Q: What does DFT-r2SCAN give for an In_{Al} center in cubic AlAg (space group #227) (1 in 16)?
A: The lattice constant a is 8.119 Å, the mean distance from the doped site to its 12 nearest neighbours is 2.941 Å and the change in volume per atom is 1.555 %.

Q: What does DFT-HSE06 give for a v_{Ni}^{0} center in orthorhombic NiPd2Se4 (space group #74) (28-atom cell)?
A: The density of states within about 0.4 eV of the Fermi level is 0.399 states/eV per atom.

Q: What does DFT-HSE06 give for Cu substituting for Pd in Cs2PdSb2 (space group C2/c) (1 in 6) (remark: doubtful: it includes the strain energy of another functional's geometry)?
A: The substitution energy is 1.52 eV.

Task: estimate the DFT-PBEsol result for an Ag_{Y}^{0} center in orthorhombic HfAgYS4 (space group #74) (28-atom cell, from the pure elements).
Answer: formation energy 6.44 eV

Q: What does DFT-PBEsol give for Hf substituting for Nb in Zr4NbAu3 (space group P4/mmm) (1 in 4)?
A: The substitution energy is 0.03 eV.

Q: What does DFT-PBEsol give for the (101) facet of tetragonal Zn5TiZr4 (space group #123) (12.7 Å film)?
A: The calculated band gap is 0.00 eV.

Task: estimate the DFT-HSE06 result for a Hg_{Cu} center in rhombohedral CuAg3O2 (space group #166) (1 in 4).
Answer: calculated widest gap near the Fermi level 0.697 eV and calculated gap between filled and empty levels 0.000 eV

Task: estimate the DFT-r2SCAN result for La substituting for Sr in Sr2CaInN (space group P4/mmm) (1 in 16).
Answer: lattice constant a 5.328 Å, lattice constant c 4.861 Å, mean distance from the doped site to its 2 nearest neighbours 2.451 Å and change in volume per atom -0.333 %

Task: estimate the DFT-PBEsol result for tetragonal IrTiY2Si2 (space group #115).
Answer: net magnetic moment 0.12 μB per atom

Task: estimate the rev-vdW-DF2 result for ScSiTe3 (space group P-31m).
Answer: formation energy -0.67 eV per atom

Q: What does PET-OMAD-S (machine-learned potential) give for monoclinic Zn2C2P3N (space group #9)?
A: The volume is 20.0 Å³ per atom.

Task: estimate the HSEsol result for rhombohedral LaRbSe2 (space group #166).
Answer: calculated band gap 2.95 eV

Q: What does v2-sregTM give for a (001) film of Ti3Ni (about 8 Å thick, with Pt for the outermost Ni) (remark: doubtful)?
A: The work function is 4.24 eV.

Q: What does DFT-PBEsol give for a neutral Pt-on-Co antisite in Fe3Co4Pt (space group I4/mmm) (32-atom cell, from the pure elements)?
A: The formation energy is 0.09 eV.

Q: What does DFT-r2SCAN give for the (010) facet of monoclinic TiSi3C4 (space group #8) (6.3 Å film)?
A: The ionization potential is 5.06 eV.

Q: What does DFT-HSE06 give for the (100) surface of InGa3N4 (space group I-42m) (4.6 Å film)?
A: The calculated smallest direct gap is 1.411 eV.
Experiment gives InGa3N4 (alloy, P63mc) a band gap of 2.55 eV (film, 105 nm, 295 K, optical transmission).